First-principles data

We ran PBEsol on Th3P4-type Zr<sub>3</sub>N<sub>4</sub> (remark: doubtful) and found that its average high-frequency dielectric constant is 13.25 and its n<sub>∞</sub> (orientational average) is 3.640. Measurements on Zr3N4 (phase not stated) find a refractive index of 3.2.
When orthorhombic tantalum oxide (Ta<sub>2</sub>O<sub>5</sub>) in Cmmm is calculated with LDA (remark: doubtful: it includes the strain energy of another functional's geometry), the energy difference ΔE with respect to the Pmmn phase is -1.29 meV per atom.
When gray antimony (Sb) (P = 2 GPa) is calculated with r2SCAN+SOC (remark: doubtful), the N(E) within ~0.2 eV of E<sub>F</sub> is 0.091 states/eV per atom.
When rhombohedral ZnCdSi<sub>2</sub>O<sub>6</sub> in R3 is calculated with SevenNet-l3i5 (machine-learned potential), the volume is 10.6 Å³ per atom.
When a nanosheet of GeSSe (both in-plane lattice constants changed by +1.5%) is calculated with HSE06, the calculated E<sub>g</sub>^dir is 1.488 eV.
When rutile GeO2 in P42/mnm is calculated with PET-OMAD-S (machine-learned potential), the volume is 9.4 Å³ per atom. As measured, it has a volume of 9.21 Å³/atom (diffraction).
When tetragonal lead zirconium hafnium oxide (Pb<sub>2</sub>ZrHfO<sub>6</sub>) in P4mm is calculated with PBEsol, the average electron effective mass is 0.32 mₑ.
We ran LDA on tetragonal cobalt nickel silicide (CoNiSi<sub>4</sub>) in P4/mmm (remark: without LO-TO splitting) and found that its highest Γ-point phonon frequency is 442 1/cm.